Calculated properties

stishovite (SiO$_2$) in P4$_2$/mnm; DFT-HSE06; calculated energy gap: 7.09 eV [measured: optical gap 8.75 eV (single crystal, 290 K, optical absorption threshold)]